Computed values

formula  symmetry  case  method  remark  result  observed
WNbRu4Co2  Pmm2  -  DFT-PBEsol  -  density of states within about 0.2 eV of the Fermi level 0.930 states/eV per atom  -
GeH3F  P21/c  -  HSE06+D3  -  theoretical smallest direct gap 7.126 eV; hole mass (harmonic mean over directions) 2.939 m_e  -
Zr6SnPb  Pm-3  -  v2-sregTM  -  theoretical band gap 0.00 eV  -
TiNbMoCu  Pmmm  under biaxial strain of +0.5% in the (001) plane  DFT-PBEsol  -  density of states within about 0.4 eV of the Fermi level 0.866 states/eV per atom; energy relative to the unstrained cell 0.526 meV/atom; mean in-plane stress, positive in tension 1.272 GPa  -
HfZr2VTe8  P2/m  -  DFT (LDA)  -  density of states within about 0.4 eV of the Fermi level 0.472 states/eV per atom; spin polarisation near the Fermi level 42.85 %; largest spin moment on one atom 1.730 μB  -
Pu4LaCo3  I4/mcm  -  DFT-r2SCAN  doubtful  volume 21.6 Å³/atom  -
CuBa2Fe2N3  C2/c  -  DFT-r2SCAN  -  largest spin moment on one atom 2.829 μB  -
VRuCoPd  Pmmm  -  DFT-PBEsol  -  theoretical band gap 0.00 eV  -
ScNbMn4  P4/mmm  -  PET-OMat-S (machine-learned potential)  -  lowest optical phonon at the zone centre (negative if imaginary) 88.98 cm⁻¹  -
Co2NiCu2Al5  Cm  -  DFT-r2SCAN  -  formation energy -0.35 eV/atom  -
SrMgZnSi2  I-4  -  PET-OMat-S (machine-learned potential)  -  shear modulus (Hill average) 36.56 GPa; Young's modulus (Hill average) 89.18 GPa; highest zone-centre vibration of the computed cell 379.7 cm⁻¹; energy relative to the I-4m2 order -4.032 meV/atom; Poisson's ratio (Hill average) 0.220; longitudinal speed of sound in a polycrystal 5.258 km/s  -
UCo2Ni2In  P-4m2  -  r²SCAN+rVV10  -  volume 13.6 Å³/atom  -
Sn3Ga  Pm-3m  -  AM05  doubtful  mean Fermi velocity 9.339 10⁵ m/s  -
GdAgOSe  P4/nmm  -  DFT-r2SCAN  -  hole mass (harmonic mean over directions) 0.496 m_e; shear modulus (Hill average) 38.49 GPa; Young's modulus (Hill average) 99.76 GPa; elastic constant C11 158.5 GPa; elastic constant C12 62.14 GPa; elastic constant C13 51.16 GPa  -
Pt12FeNi2  I4/m  -  DFT-PBEsol  -  formation energy -0.07 eV/atom  -
TiCu2Al  Fm-3m  +1.2% biaxial strain in the (111) plane  DFT (LDA)  -  density of states within about 0.2 eV of the Fermi level 0.445 states/eV per atom; mean Fermi velocity 4.751 10⁵ m/s  -
Tl5CuO2Te  P4/mmm  -  OFR2  -  theoretical band gap 0.00 eV  -
Ag2CuAl5  Cmmm  under biaxial strain of -2.25% in the (010) plane  EAM (force field)  -  volume 16.0 Å³/atom  -
Cs2CoSeSF  Cm  +2% [11-20] uniaxial strain  PBEsol+DMFT  -  largest lasting moment of a d shell in the paramagnet 0.018 μB; largest instantaneous moment of a d shell 1.343 μB  -
V2O5  Pbam  on the lattice of Ta2O5  DFT-r2SCAN  -  theoretical band gap 0.96 eV  unstrained V2O5 (Pmmn): optical gap = 2.31 eV (powder, diffuse reflectance)
La2MoWN6  R3  -  DFT-r2SCAN  -  density 8.160 g/cm³; mean distance to the nearest neighbour 2.009 Å; lattice constant a 5.690 Å; lattice constant c 13.97 Å; mean distance from the La site to its 6 nearest neighbours 2.601 Å  -
Ta11Mn  Cmmm  -  DFT-r2SCAN  -  density of states within about 0.4 eV of the Fermi level 1.125 states/eV per atom  -
Ca4NiPd3Zn2  C2  -  DFT-r2SCAN  -  mean distance from the Ni site to its 10 nearest neighbours 2.871 Å  -
W2Pt4Ni3  C2/m  -  DFT-PBEsol  -  density of states within about 0.2 eV of the Fermi level 0.465 states/eV per atom; shear modulus (Hill average) 124.1 GPa; Young's modulus (Hill average) 326.2 GPa; Poisson's ratio (Hill average) 0.315; longitudinal speed of sound in a polycrystal 5.041 km/s; transverse speed of sound in a polycrystal 2.621 km/s  -